First-principles data

With PBEsol, we obtain for La2YLuO6 (P3m1) (-3% biaxial strain in the (0001) plane) a directional harmonic mean hole mass ⟨1/mh*⟩⁻¹ of 1.436 m_0, a strain energy of 21.22 meV per atom and an average in-plane normal stress (+ tensile, − compressive) of -8.140 GPa.
Calculations on GeSSe (Pc) with PET-MAD-S 1.6 (machine-learned potential) yield a heat of formation of -0.4 eV per atom.
With rev-vdW-DF2, we obtain for h-boron nitride ((0001) plane strained biaxially by +1.5%) a strain energy of 12.88 meV per atom and an average in-plane normal stress (+ tensile, − compressive) of 14.90 GPa.
Calculations on NaIO2Br2 (Cmcm) with LDA yield a calculated Eg of 1.9 eV.
Calculations on NaFeO2 (sodium ferrite) (C2/m) ((100) plane strained biaxially by +0.8%) with PBE yield a largest atomic spin magnetic moment of 3.820 μB, a strain energy of 0.595 meV per atom and an average in-plane normal stress (+ tensile, − compressive) of 1.573 GPa. When unstrained NaFeO2 (β, Pna21) is measured, the ordered moment is 4.2 μB (for Fe, 290 K).
With PBE, we obtain for Ba2CuWO6 (Fm-3m) a density of states within about 0.2 eV of the Fermi energy of 0.413 states/eV per atom.
With PBE, we obtain for cubic BaPtAs a mean atomic volume of 26 Å^3/atom.
With rev-vdW-DF2, we obtain for rock-salt scandium monoarsenide a density of states within about 0.2 eV of the Fermi energy of 0.134 states/eV per atom.
Calculations on BiAsO4 (bismuth orthoarsenate) (I-4) (at a pressure of 1 GPa) with PBEsol yield an avg. NN distance rNN of 1.802 Å, a d_min(As–first shell) of 1.717 Å and a largest As–ligand distance in the first coordination shell of 1.717 Å.
With PBE, we obtain for Nb3CO2 (P-3m1) a density of states within about 0.2 eV of the Fermi energy of 0.378 states/eV per atom.
Calculations on Ti7NiSi8 (Pm) (-2.25% biaxial strain in the (001) plane) with PBEsol yield a mean atomic volume of 14 Å^3/atom.
Calculations on GeSi3 (P3m1) ((0001) plane strained biaxially by -1.2%) with RPBE yield a mean atomic volume of 21 Å^3/atom.
Calculations on Zr3Ag (Pm-3m) ((001) plane strained biaxially by -0.5%) with MACE-MPA-0 (machine-learned potential) yield a strain energy of 0.168 meV per atom and an average in-plane normal stress (+ tensile, − compressive) of -0.258 GPa.
Calculations on Li2ZrTeO6 (R3) with GW (G₀W₀@PBE) yield a calculated Eg of 4.9 eV. Experiment gives Li2ZrTeO6 (R3) a band gap of 4.08 eV.
With MACE-MPA-0+D3(BJ) (machine-learned potential), we obtain for LaBiAl2O6 (R32) a mean atomic volume of 11 Å^3/atom.
Calculations on KScZr2O6 (Amm2) with SevenNet-l3i5 (machine-learned potential) yield a heat of formation of -3.0 eV per atom.
Calculations on IrNiSi4 (P4/mmm) with MACE-MPA-0 (machine-learned potential) yield a G_Hill of 40.20 GPa, an isotropic Young's modulus in the Voigt–Reuss–Hill (VRH) scheme of 111.8 GPa, an elastic stiffness constant C11 of 226.8 GPa, an elastic stiffness constant C12 of 134.2 GPa, an elastic stiffness constant C13 of 148.1 GPa and an elastic stiffness constant C33 of 217.2 GPa.
With r²SCAN, we obtain for TiSiO4 (titanium orthosilicate) (C2/m) a directional harmonic mean hole mass ⟨1/mh*⟩⁻¹ of 1.927 m_0.
Calculations on LaPd5 (P6/mmm) with PW91 yield a mean atomic volume of 19 Å^3/atom. In the lab, LaPd5 (P6/mmm) shows a volume of 17.97 Å³/atom (diffraction).
Calculations on Ti2MoCo (P4/mmm) with MACE-MPA-0 (machine-learned potential) yield a G_Hill of 40.82 GPa, an isotropic Young's modulus in the Voigt–Reuss–Hill (VRH) scheme of 112.9 GPa, an elastic stiffness constant C11 of 237.6 GPa, an elastic stiffness constant C12 of 124.5 GPa, an elastic stiffness constant C13 of 119.3 GPa and an elastic stiffness constant C33 of 240.9 GPa.
With PBE+D3(BJ), we obtain for α-tin(II) oxide ((001) plane strained biaxially by +1.6%) a calculated minimum direct band gap of 1.837 eV. When unstrained SnO (P4/nmm) is measured, the smallest direct gap is 2.27 eV.
With r²SCAN, we obtain for Na3PaF8 (I4/mmm) (+2.4% uniaxial strain along [001], other dimensions held) a static dielectric constant κ of 7.
With PBE, we obtain for Pb5C3Ge2 (R3m) (at a pressure of 3 GPa) a calculated Eg of 0.0 eV.
With PBEsol, we obtain for WTaGeSi3 (P4mm) (strained +4.5% in shear between [100] and [001]) a calculated Eg of 0.0 eV.